How well do first-principles methods describe HgC4N3H5Cl2 (P21/m)?

### Volume
| source | value | notes |
|---|---|---|
| r²SCAN+rVV10 | 12.06 Å³/atom | calculated |
| experiment | 12.69 Å³/atom | 294 K, diffraction |